{"formula": "wolframite indium tantalate", "case": "under uniaxial strain of -1% in the [100] direction", "xc": "PBEsol", "volume per atom [Å^3/atom]": 12, "experimental value": "unstrained InTaO4 (P2/c): volume 11.98 Å³/atom (diffraction)"}
{"formula": "tetragonal WO3", "sg": "P4/ncc", "xc": "PET-OMAD-S (machine-learned potential)", "volume per atom [Å^3/atom]": 14, "experimental value": "volume 13.74 Å³/atom (diffraction)"}
{"formula": "tetragonal Sc2OsAu", "sg": "P4/mmm, tetragonal", "xc": "OFR2", "volume per atom [Å^3/atom]": 18}
{"formula": "orthorhombic YLu2TaO7", "sg": "Cmcm, orthorhombic", "case": "biaxially strained by +2.25% in the (001) plane", "xc": "HSE06", "volume per atom [Å^3/atom]": 13}